Computed values

* Li4 O6 Sb1 Y1 (space group C2): HSE06@PBE calculated smallest direct gap 5.592 eV
* lithium tantalum vanadium oxide (Li₂TaVO₆) (space group R3): DFT (PBEsol) calculated smallest direct gap 2.487 eV
* tin silicide (SnSi₁₁) (space group C2): GW (G0W0@PBE) calculated smallest direct gap 1.105 eV
* indium aluminum phosphide (InAlP₂) (space group P-4m2), +1% biaxial strain parallel to (001), zero out-of-plane strain: GLLB-SC calculated smallest direct gap 2.680 eV [experiment: In0.5Al0.5P (zincblende random alloy, F-43m): smallest direct gap = 2.6 eV (film, low-temperature optical absorption)]